Computed values

r2SCAN meta-GGA predicts that Mn$_4$TlAl intermetallic (#65) has a cell volume per atom of 12.9 Å^3/atom.
MS-B86bl predicts that YAl$_2$ intermetallic (#191) has a cell volume per atom of 21.3 Å^3/atom.
MACE-MPA-0 (machine-learned potential) gives tetragonal scheelite BiO$_4$V (#88) ((001) biaxial strain, ε = +2%) a cell volume per atom of 13.4 Å^3/atom. Measurements on unstrained BiO4V (Pbcn) find a volume of 13.51 Å³/atom (diffraction).
r2SCAN+rVV10 gives Au3AgCu2 (P4/mmm) a cell volume per atom of 15.2 Å^3/atom.